Computed values

Compound  Space group  Case  Method  Cell volume per atom [Å^3/atom]  lab value
orthorhombic Ga1 In1 N2  Pmn2_1, #31  under biaxial strain of +1% in the (001) plane  PET-OMat-S (machine-learned potential)  14.0  -
hexagonal Nb1 P2 Ta1  P-6m2, #187  at p = 3 GPa  WC  15.7  -
hexagonal In1 N1 Ti2  P6_3/mmc, #194  uniaxial strain ε = -1.5% along [0001]  LDA  13.6  -
rhombohedral Bi1 O6 Sc1 Y2  R3, #146  -  PBE  14.6  -
tetragonal Ag1 Cu1 Ni4 Sn2  P4/mmm, #123  uniaxial strain ε = -1% along [100]  PBE  14.5  -
La4Ni3O8  I4/mmm  -1% biaxial strain in the (100) plane  PBE  13.6  unstrained La4Ni3O8 (I4/mmm): volume = 13.72 Å³/atom (diffraction)
orthorhombic As2 Ga1 P1 Sb2  Immm, #71  at p = 2 GPa  PET-OMAD-S (machine-learned potential)  20.9  -
tetragonal Al1 Cu2 Ga1 S4  I-4, #82  -  PET-OMat-S+D3(BJ) (machine-learned potential)  18.2  -